Computed values

crystal; space group; theory; result; measured
cubic EuIG; Ia-3d; r2SCAN+D3; "elastic stiffness coefficient c33 259 GPa; elastic stiffness coefficient c44 68.8 GPa; elastic stiffness coefficient c66 68.8 GPa"; C44 = 76.2 GPa (garnet)
zinc blende aluminium antimonide; -; vdW-DF-cx; transverse optical phonon frequency at the Γ point 311 cm-1; zone-centre TO phonon = 38.7 meV (Raman scattering)
alpha-ZrSi; Pnma; BEEF-vdW; E_f -0.93 eV per atom; formation enthalpy = -37 kcal/mol (FeB type, 298 K)
C15 Cr2Zr; -; HSE06 hybrid DFT; atomic volume 18.1 Å³/atom; volume = 15.65 Å³/atom (diffraction)
orthorhombic dicesium chromate; Pnma; r2SCAN+D4; "lattice parameter a 8.413 Å; unit-cell parameter b 6.268 Å; length of lattice vector c 11.165 Å"; a = 8.363, b = 6.226, c = 11.135 Å (diffraction, on the paper's own axes)
rhombohedral trinickel disulphide; R32; OFR2; net magnetic moment μ 0.00 μ_B/atom; -
BiTeI; P3m1; r2SCAN+rVV10, corrected for spin-orbit coupling; E_f -0.34 eV per atom; formation enthalpy = -82.58 kJ/mol (298 K, EMF data of Aliev and Babanly 2008)
A15 niobium-three-tin; -; RPBE; atomic volume 19.1 Å³/atom; volume = 18.42 Å³/atom (diffraction)